Formula  Space group  System  Method  Remark  Result  measured
Al2GaP2As  P3m1  -  LDA  -  theoretical bandgap energy 1.24 eV  -
GaCuI4  I-4  -  r2SCAN+SOC  -  theoretical bandgap energy 1.90 eV  -
TiNbVBi  I4/mmm  +1% biaxial strain in the (100) plane  r2SCAN  -  lowest Γ-point phonon frequency excluding acoustic modes (imaginary reported as negative) 72.20 cm⁻¹  -
GaPt2Zr2Sb  I-42d  at 2 GPa  HSE06  -  ΔV/V -1.287 %  -
CdNi6V  P4/mmm  -  r2SCAN+rVV10  -  enthalpy of formation -0.07 eV/atom  -
Ca2ZnO3  Cc  -  r2SCAN  doubtful  orientationally averaged effective hole mass (harmonic average) 3.511 m_e  -
Ru2MoW  I4/mmm  -  LAK  -  enthalpy of formation 0.10 eV/atom  -
Au2InO4  I41/a  on the lattice of Cu2InO4  SevenNet-0 (machine-learned potential)  without LO-TO splitting  ω_max(Γ) 659 cm⁻¹  -
Al6Ga3ZrHf2  Fmmm  -  r2SCAN  -  D(E) averaged from about 0.4 eV below to about 0.4 eV above EF 0.288 states/eV per atom  -
Al3GaP3Sb  Cm  at 4 GPa  PBEsol  -  theoretical Eg^dir 0.352 eV  -
Ti6Te3Se  Amm2  -  r2SCAN+D3(BJ)  -  density ρ 5.962 g/cm³; average nearest-neighbor distance ⟨dNN⟩ 2.713 Å; unit-cell edge length a 4.887 Å; b-axis lattice constant 4.886 Å; c 17.47 Å; mean interatomic distance between tellurium and its 5 nearest neighbouring atoms 2.789 Å  -
3R beta-CuCNS  R3m  -  WC  -  volume per atom 17.0 Å^3/atom  CuCNS (Pbca): volume = 16.53 Å³/atom (diffraction)